With r²SCAN+rVV10, we obtain for tetragonal AuCd$_8$Zn$_7$Sn$_{16}$Sb$_{32}$ in P-4, tetragonal a K$_0$ of 48 GPa.

Calculations on triclinic WCu$_3$Si$_8$P$_{12}$ in P1, triclinic with r2SCAN yield a K$_0$ of 103 GPa.

With r2SCAN, we obtain for tetragonal Li$_2$CaSnO$_4$ in I-42m, tetragonal a K$_0$ of 79 GPa.

With r²SCAN+rVV10, we obtain for defect chalcopyrite ZnGa2Se4 in I-4 a K$_0$ of 48 GPa. Experimentally, ZnGa2Se4 (defect stannite, I-42m) has a bulk modulus of 47 GPa (powder, 300 K, high-pressure X-ray diffraction).